DFT results

SrBi2O6 (P-31m), (11-20) surface, 5.6 Å film by r2SCAN → avg. NN distance rNN 2.077 Å, slab thickness d between the centres of the outermost atoms 4.737 Å, minimum atomic pair distance r_min 1.947 Å
VSe2 (P-3m1) by PBE+D3(BJ) (remark: not the ground state) → magnetic moment per atom 0.1 μB/atom
platinum digermanide (010) (#58), 12.6 Å thick by PBE → γ_surf 1.0 J/m2
Ta2WTiSi4 (Pmm2) by PBEsol → DOS near EF (about ±0.4 eV) 0.473 states/eV per atom
Ta2VC3 (10-10) (#164), 8.1 Å thick by PBE → avg. NN distance rNN 2.040 Å, slab thickness d between the centres of the outermost atoms 6.793 Å, minimum atomic pair distance r_min 1.944 Å
Mg4SnGeSi2N8 (#1), neutral V_Si (site 1 of 2), 32-atom host supercell by PBEsol → mean outward relaxation of the nearest neighbours around the defect 0.245 Å, maximum displacement of a host atom from its unrelaxed position 0.368 Å
CuIrO3 (R-3c) by SevenNet-0 (machine-learned potential) → volume 11 Å³/atom
hcp cobalt (0001) (#194), 5.9 Å thick by PBE → work function Φ 3.7 eV; vs experimental value: work function = 5.1 eV (hcp, (0001) face, 300 K, photoemission)
sodium cuprate(III) (#12), (010) surface plane, 6.9 Å thick by PBE → calculated Eg^dir 0.585 eV
HfTi2N3 (#164) by PBE → unit cell dimension a 3.092 Å, unit-cell parameter c 7.492 Å
thenardite (Na2SO4) (Fddd), (010) surface, 4.9 Å film by HSE03 → ionisation energy 7.5 eV
CsGaS2-mC16 (100), 10.7 Å thick by HSE06 → E_vac − E_CBM 2.2 eV
Cd3SSeTe (100) (#44), 6.6 Å thick by PBE0@PBE → E_vac − E_CBM 3.6 eV
titanium carbide, (001) thin film, ca. 11 Å thick, outermost titanium exchanged for zirconium by vdW-DF2 → DOS near EF (about ±0.2 eV) 0.223 states/eV per atom
AlB2P3 (11-20) (#156), 6.8 Å thick by HSEsol → calculated Eg^dir 1.525 eV
alpha-HGaO2 (010), 7.4 Å thick by PBE (remark: doubtful: it includes the strain energy of another functional's geometry) → γ_surf 1.3 J/m2
BiAsSb2S6 (#8) by GLLB-SC (remark: doubtful) → effective mass of electrons 0.42 m_e
GeSi3 (11-20) (#156), slab thickness 5.8 Å, H-passivated by PBEsol → ionisation energy 5.1 eV
stannite copper cadmium tin selenide (#121) by PBEsol → unit cell dimension a 5.804 Å, unit-cell parameter c 11.40 Å; vs experimental value: a = 5.832 Å (tetragonal)
Pb2SSe (110) (#99), 12.3 Å thick by LDA → calculated Eg^dir 0.998 eV; vs experimental value: bulk PbS0.5Se0.5 (alloy, Fm-3m): band gap = 0.33 eV (300 K)
AgCuAl3 (11-20) (#156), 6.3 Å thick by PBEsol → avg. NN distance rNN 2.541 Å, slab thickness d between the centres of the outermost atoms 4.641 Å, minimum atomic pair distance r_min 2.473 Å
YAlO3 (R-3c), (11-20) surface, 10.5 Å film by PBEsol → γ_surf 1.4 J/m2
zincblende aluminum antimonide by PW91 (remark: doubtful) → effective mass of electrons 0.17 m_e; vs experimental value: electron mass = 0.3 m_e (approximate)
KScHfSnO6 (#6) by SevenNet-0 (machine-learned potential) → volume 14 Å³/atom